Computed values

crystal, space group, functional, remark, result, measured
Sr2MoTiO6, P4/mmm, LDA, -, average DOS within approximately ±0.2 eV of the Fermi level 0.241 states/eV per atom, -
ordered In0.5Ga1.5O3, "Cm, monoclinic", GGA-PBEsol, -, calculated band-gap energy 1.26 eV, "In0.5Ga1.5O3 (alloy, monoclinic beta-Ga2O3 type (dominant), C2/m): band gap 4.55 eV (film)"
PbSiC2, "P-4m2, tetragonal", GGA-PBE, doubtful, effective mass of electrons 0.16 m0, -
CoCu3, "R-3m, rhombohedral", MACE-MPA-0 (machine-learned potential), -, formation enthalpy 0.08 eV/atom, -